DFT results

Al1 La1 Mg1 Pd2 [#119] was studied in optB88-vdW, where its formation energy from the elements equals -0.8 eV atom⁻¹. Au2 Cd2 Mg1 Y1 [#164] (+0.5% (0001) biaxial strain) was studied in r2SCAN+rVV10, where its volume equals 21 Å^3/atom. Hg1 Mg3 Se1 Te3 [#6] was studied in DFT (LDA), where its volume equals 31 Å^3/atom. strontium tungstate (SrWO4) [#88] (with the lattice vectors of BaWO4) was studied in DD-r2SCANH+SOC, where its theoretical Eg equals 7.8 eV. Within DFT-HSE06, SrSbN [P21/m] is found to have a theoretical Eg of 0.0 eV. γ-silicon nitride (+2.4% axial strain in the [001] direction) was studied in DFT-r2SCAN, where its volume equals 8 Å^3/atom. As measured, unstrained Si3N4 (P63/m) has a volume of 10.39 Å³/atom (200 K, diffraction). C1 Hf2 N4 [#164] was studied in DFT-r2SCAN, where its bulk modulus K equals 184 GPa. Ge2 Si3 Sn1 [#119] (under 3 GPa) was studied in DFT-PBEsol (remark: doubtful: the gap is so narrow that the bands may be crossed or inverted), where its theoretical Eg equals 0.0 eV.